Simulation summary

Formula & Symmetry & Case & Functional & Remark & Calculated E$_g$^dir [eV] & experimental value \\
\hline
Sn₂AsBr & Pmn2₁, #31 & - & HSE06@PBE & - & 1.107 & - \\
MgZn$_2$O$_3$(010) & Imm2, No. 44 & 19.4 Å film & HSE06@PBE & - & 3.301 & MgZn2O3 (alloy, P63mc): band gap = 3.99 eV (film, optical transmission) \\
Na$_2$Be$_2$O$_3$(001) & P2$_1$/c, No. 14 & 12.3 Å film & HSE06@PBE & - & 4.592 & - \\
tetragonal caesium bifluoride(100) & - & 12.2 Å film & r²SCAN & - & 7.245 & - \\
germanium(001) & - & 11.5 Å film, hydrogen-capped & GGA-PBE & - & 0.765 & - \\
Sn$_2$S$_3$Se & C2/m, No. 12 & - & PBEsol+D3(BJ) & - & 1.113 & - \\
SnSi$_5$ & P3m1, No. 156 & - & HSEsol & - & 1.028 & - \\
Na5ClBr4 & I4/mmm & (100) surface, 8.4 Å film & HSE & - & 4.785 & - \\
GeTe & - & (11-20) film, about 8 Å thick, with Sn for the outermost Ge & DFT-LDA & - & 0.251 & - \\
GeAsSe & Pnna, No. 52 & - & rev-vdW-DF2 & - & 1.254 & - \\
tantalum(V) oxide(010) & Pmmn, No. 59 & 19.5 Å film & HSE06@PBE & - & 3.809 & bulk Ta2O5 (Amm2): band gap = 4.0 eV (powder, diffuse reflectance) \\
indium(III) arsenide & - & film, in (110) orientation,, about 9 Å thick, with Sb for the outermost As & GGA-PBEsol & - & 0.603 & - \\
Cd$_2$HgS$_2$Te(11-20) & P3m1, No. 156 & 8.6 Å film & PW91 & - & 1.208 & - \\
In$_3$P$_2$As(010) & Imm2, No. 44 & 12.6 Å film & DFT-LDA & - & 0.686 & - \\
GeSiO$_4$(010) & P2$_1$/c, No. 14 & 8.7 Å film & GGA-PBEsol & - & 2.749 & - \\
MoSSe & P6$_3$mc, No. 186 & - & LDA (VWN) & - & 1.591 & - \\
MgCd$_4$S$_4$Te & I-4m2, No. 119 & - & HSE & - & 1.569 & - \\
SnBiSbTe4 & R3m & sheet, 1 layer & HSEsol & - & 1.069 & - \\
Sb2Se2Te & R-3m & - & GGA-PBEsol & doubtful: the gap is so narrow that the bands may be crossed or inverted & 0.086 & - \\
Ge$_2$N$_2$O & - & film, in (110) orientation,, about 9 Å thick & HSEsol & - & 3.109 & - \\
beta-triniobium octabromide & - & 2D form, 2 layers & HSE & - & 0.330 & bulk Nb3Br8 (layer-dimerized low-temperature phase, R-3m): optical gap = 0.37 eV (single crystal, FTIR transmission spectroscopy) \\
In$_2$PSb(11-20) & P3m1, No. 156 & 4.4 Å film & GGA-PBEsol & - & 1.562 & - \\
beta-Si3N4 & P63/m & (0001) surface, 4.3 Å film & HSE06@PBE & - & 2.849 & bulk Si3N4 (cubic spinel, Fd-3m): band gap = 4.8 eV (powder, soft X-ray absorption and emission spectroscopy) \\
GaS & R-3m & sheet, 1 layer & HSE06@PBE & - & 3.443 & GaS (3-layer polytype, R-3m): band gap = 2.55 eV (film, room-temperature photoluminescence) \\
In$_5$GaN$_6$(10-10) & P31m, No. 157 & 5.2 Å film & r²SCAN & - & 0.479 & - \\
sodium bismuth sulfide & Fdd2, No. 43 & - & HSE06@PBE & - & 1.287 & NaBiS2 (alloy, Fm-3m): band gap = 1.4 eV (nanostructure, optical absorption) \\
silicon(111) & - & 15.7 Å film, hydrogen-capped & GGA-PBE & - & 1.657 & bulk Si (Fd-3m): smallest direct gap = 3.43 eV (0 K, at zone centre) \\
HZO(010) & Pmmn, No. 59 & 3.5 Å film & GGA-PBE & - & 3.727 & - \\
AuCuO$_4$F$_2$ & C2, No. 5 & - & HSE & - & 1.875 & - \\
ZrO2 & Pca21 & (100) surface, 10.6 Å film & r²SCAN & doubtful: the cells may differ in a second way, such as a distortion that only some of them made, so their differences needn't come from the stated change & 4.192 & bulk ZrO2 (monoclinic, P21/c): smallest direct gap = 5.3 eV (electron energy loss spectroscopy) \\
PbSnSSe(11-20) & R3m, No. 160 & 6.4 Å film & HSE03 & - & 1.107 & - \\
MgZn$_3$S$_3$Se(010) & Cm, No. 8 & 9.7 Å film & TPSS & - & 2.816 & - \\